Simulation summary

Calculations on L12 AuCu3 in Pm-3m with r2SCAN yield a volume of 13 Å³ per atom. In experiments on it, the volume is 13.08 Å³/atom (diffraction). With PBEsol, we obtain for InGeSb in R3m (remark: without LO-TO splitting) a top optical phonon of 166 cm⁻¹. Calculations on Rh₆CuNiAl₄ in I4/mmm (under biaxial strain of -2.4% in the (001) plane) with PBEsol (remark: doubtful) yield an energy relative to the unstrained cell of 13.34 meV/atom. With HSE06, we obtain for TiPt3Li2 in Cmmm (on the lattice of TiPt3Au2) a calculated band gap of 0.0 eV. Calculations on Sb₈O₈Te₃S in P4/mmm with SG4 yield a calculated band gap of 0.0 eV. Calculations on PbSiGe₂ in Amm2 (-0.8% uniaxial deformation along [100]) with OFR2 yield a calculated band gap of 0.0 eV. With r2SCANh, we obtain for C₆H₆Se₆ in P2₁/c a calculated band gap of 2.8 eV. With WC, we obtain for Sr₂MnTaO₆ in Fm3̄m a net moment of 0.4 μB per atom. Calculations on Ni₂Al in I4/mmm with PBEsol yield a bulk modulus of 189 GPa. Calculations on CaIrO3-type aluminum(III) oxide in Cmcm (at a pressure of 6 GPa) with LMBJ yield a mean electron mass of 0.41 electron masses. With PET-OMAD-S (machine-learned potential), we obtain for La2PtAs2 in P63/mmc (-3% biaxial strain in the (0001) plane) a volume of 24 Å³ per atom. Calculations on tetragonal SnTiO₃ with AM05 yield a calculated band gap of 0.9 eV. In the lab, SnTiO3 (R-3) shows a band gap of 1.82 eV (powder, diffuse reflectance).